{"formula": "LuSi", "sg": "No. 63", "xc": "RPBE", "lattice parameter along the a axis [Å]": 4.1887, "b-axis lattice constant [Å]": 10.3639, "lattice constant c [Å]": 3.7868, "expt.": "a = 4.15, c = 3.75 Å (on the paper's own axes)"}
{"formula": "sphalerite-type Ga₀.₇₅Sc₀.₂₅N with La occupying 16.7% of the cation sublattice", "case": "zero external stress, random alloy modelled by one Ga₂₈Sc₁₂La₈N₄₈ SQS", "xc": "PBEsol", "remark": "not checked against measurements", "unit-cell edge length a [Å]": 4.742}
{"formula": "Ge-substituted Pca2₁ ZrO₂, 6.25% of cation sites", "case": "(111) film, 0% biaxial strain, one Zr₃₀Ge₂O₆₄ SQS", "xc": "LDA", "remark": "not checked against measurements", "unit-cell edge length a [Å]": 5.237, "unit-cell parameter b [Å]": 4.988, "c [Å]": 5.010}
{"formula": "anatase-type TiO₂ containing 1 interstitial Li and 1 Ti-site Y for every 8 formula units", "case": "most stable of the configurations tested, unstressed, P1 space group, axes in the ideal anatase setting with a ≤ b", "xc": "PBEsol", "remark": "not checked against measurements; functionals give different space groups", "unit-cell edge length a [Å]": 3.790, "b lattice parameter [Å]": 3.870, "lattice constant c [Å]": 9.963, "cell volume per formula unit [Å3]": 36.54, "maximum angular distortion of the unit cell from 90° [degrees]": 0.2}
{"formula": "zinc blende Al0.67Sc0.33N with compensating vacancies on 4.17% of the cation sites and compensating vacancies on 4.17% of the N sites", "case": "stress-free, one quasi-random Al30Sc16N46 cell", "xc": "r2SCAN+rVV10", "unit-cell edge length a [Å]": 4.528}
{"formula": "wurtzite Al₀.₆₇Sc₀.₃₃N co-doped with Mg (4.17% of cation sites) and Si (4.17% of cation sites)", "case": "zero external stress, random alloy modelled by one Al₂₈Sc₁₆Si₂Mg₂N₄₈ SQS", "xc": "r2SCAN+rVV10", "remark": "not checked against measurements", "unit-cell edge length a [Å]": 3.263, "c [Å]": 5.008}
{"formula": "FeB-type TiSi", "sg": "No. 62", "case": "a > c > b", "xc": "r²SCAN", "lattice parameter along the a axis [Å]": 6.506, "b-axis lattice constant [Å]": 3.631, "lattice constant c [Å]": 4.989, "expt.": "a = 6.55, b = 3.64, c = 4.99 Å (published cell of synthetic TiSi, on the paper's own axes)"}
{"formula": "layered hexagonal phase of GaN with an ytterbium cation fraction of 8.33%, constrained to stay flat", "case": "zero external stress, random alloy modelled by one Ga₄₄Yb₄N₄₈ SQS", "xc": "r²SCAN", "remark": "not checked against measurements", "unit-cell edge length a [Å]": 3.358, "c [Å]": 4.736}
{"formula": "anatase TiO₂ co-doped with 1 Bi and 1 Ta on Ti sites per 8 formula units", "case": "most stable of the configurations tested, unstressed, P1 space group, axes in the ideal anatase setting with a ≤ b", "xc": "LDA", "remark": "not checked against measurements", "unit-cell edge length a [Å]": 3.752, "b lattice parameter [Å]": 3.790, "lattice constant c [Å]": 10.262, "cell volume per formula unit [Å3]": 36.48, "maximum angular distortion of the unit cell from 90° [degrees]": 0.5}
{"formula": "Al₆Re", "sg": "No. 63", "xc": "PBEsol", "lattice parameter along the a axis [Å]": 7.5871, "b-axis lattice constant [Å]": 6.5779, "lattice constant c [Å]": 8.998}
{"formula": "rutile TiO₂/SiO₂ (001) superlattice", "case": "(m, n) = (7, 1) cation layers, stress σ = 0, SG C2/m, ideal rutile basis, a ≤ b", "xc": "LDA", "remark": "not checked against measurements", "unit-cell edge length a [Å]": 4.505, "b lattice parameter [Å]": 4.505, "lattice constant c [Å]": 2.895, "cell volume per formula unit [Å3]": 29.37, "maximum angular distortion of the unit cell from 90° [degrees]": 0.1}
{"formula": "wurtzite AlN co-doped with Mg (8.33% of cation sites) and Ta (4.17% of cation sites)", "case": "zero external stress, random alloy modelled by one Al₄₂Mg₄Ta₂N₄₈ SQS", "xc": "PBEsol", "remark": "not checked against measurements", "unit-cell edge length a [Å]": 3.151, "c [Å]": 5.008}
{"formula": "Heusler Pd₂ScAl", "sg": "No. 225", "xc": "r²SCAN", "remark": "the lattice has imaginary phonons at 295 K in one or more functionals", "lattice parameter along the a axis [Å]": 6.343}
{"formula": "layered hexagonal (held flat) GaN with Sc on 41.7% of the cation sites, with the dopants confined to every second basal plane", "case": "stress-free, Ga28Sc20N48 cell", "xc": "LDA", "unit-cell edge length a [Å]": 3.472, "c [Å]": 4.433}
{"formula": "polar orthorhombic (Pca21) Hf0.5Zr0.5O2 with Ce on 12.5% of the cation sites", "case": "(111) film at 0% biaxial strain, one quasi-random Hf14Zr14Ce4O64 cell", "xc": "r²SCAN", "remark": "not checked against measurements", "unit-cell edge length a [Å]": 5.300, "unit-cell parameter b [Å]": 5.110, "c [Å]": 5.143}
{"formula": "Hf-substituted rutile TiO₂ (1 Hf_Ti per 8-f.u. cell)", "case": "(110) film, +2% biaxial strain, space group C2/m, ideal rutile axes with a ≤ b", "xc": "r2SCAN+rVV10", "remark": "not checked against measurements; for one orientation of the dopants; its symmetry isn't settled", "unit-cell edge length a [Å]": 4.643, "b lattice parameter [Å]": 4.643, "lattice constant c [Å]": 3.046, "cell volume per formula unit [Å3]": 32.81, "maximum angular distortion of the unit cell from 90° [degrees]": 2.3}
{"formula": "180° domain wall on the (100) plane in tetragonal PbTi₀.₈₃₃Hf₀.₁₆₇O₃", "case": "random solid solution, one 180-site model", "xc": "r2SCAN+rVV10", "a-axis lattice parameter (single domain) [Å]": 3.924, "single-domain lattice parameter c [Å]": 4.155}
{"formula": "Pca21-phase ZrO₂ with Ce on 12.5% of cation sites, the Ce dopants taking adjacent cation planes normal to the polar phase's c axis in succession", "case": "unstrained Zr₂₈Ce₄O₆₄ supercell", "xc": "r²SCAN", "unit-cell edge length a [Å]": 5.322, "unit-cell parameter b [Å]": 5.128, "c [Å]": 5.152}
{"formula": "layered hexagonal (held flat) Al0.75Sc0.25N with Ga on 16.7% of the cation sites", "case": "clamped to the wurtzite phase's (0001) plane at +1% biaxial strain, one quasi-random Al28Sc12Ga8N48 cell", "xc": "r2SCAN+rVV10", "remark": "not checked against measurements", "unit-cell edge length a [Å]": 3.260, "c [Å]": 4.508}
{"formula": "sphalerite-type GaN with Zr occupying 6.25% of the cation sublattice and compensating vacancies occupying 2.08% of it", "case": "zero external stress, random alloy modelled by one Ga₄₄Zr₃N₄₈ SQS", "xc": "r2SCAN+rVV10", "remark": "not checked against measurements", "unit-cell edge length a [Å]": 4.521}
{"formula": "layered hexagonal (held flat) AlN with Sc on 8.33% of the cation sites", "case": "clamped to the wurtzite phase's (0001) plane at -2% biaxial strain, one quasi-random Al44Sc4N48 cell", "xc": "r2SCAN+rVV10", "remark": "not checked against measurements", "unit-cell edge length a [Å]": 3.079, "c [Å]": 4.530}
{"formula": "layered hexagonal phase of GaN with a lutetium cation fraction of 41.7%, constrained to stay flat", "case": "zero external stress, random alloy modelled by one Ga₂₈Lu₂₀N₄₈ SQS", "xc": "LDA", "remark": "not checked against measurements", "unit-cell edge length a [Å]": 3.541, "c [Å]": 4.605}
{"formula": "wurtzite GaN with Lu on 16.7% of the cation sites", "case": "(0001) film at +1% biaxial strain, one quasi-random Ga40Lu8N48 cell", "xc": "r2SCAN+rVV10", "remark": "not checked against measurements", "unit-cell edge length a [Å]": 3.298, "c [Å]": 5.188}
{"formula": "YHg", "sg": "No. 221", "xc": "RPBE", "lattice parameter along the a axis [Å]": 3.769, "expt.": "a = 3.677 Å (CsCl type)"}